[HSE06] trigonal RaCd₂As₂ in P3̄m1: computed band gap = 0.71 eV
[r2SCAN] orthorhombic LiAlC in Pnma: computed band gap = 1.30 eV
[r2SCAN] tetragonal SmTiGe in P4/nmm: shear modulus = 53 GPa, Young's modulus = 131 GPa
[r2SCAN] (1 1 0) monoclinic GaAlO₃ surface in C2/c: ionization potential = 7.43 eV
[r2SCAN] Be6Al2O9 in P-31m: density = 3.28 g/cm³, cohesive energy = 6.29 eV/atom
[r2SCAN] CaCO3 in Cmcm: volume = 12.6 Å³ per atom [experiment: CaCO3 (R-3c): volume = 12.22 Å³/atom (diffraction)]
[r²SCAN+D4] trigonal Bi (elemental bismuth) in P3̄m1, nonmagnetic calculation: energy of formation = 0.01 eV per atom
[r2SCAN] rhombohedral Ba₃In₄O₉ in R32: bulk modulus = 121 GPa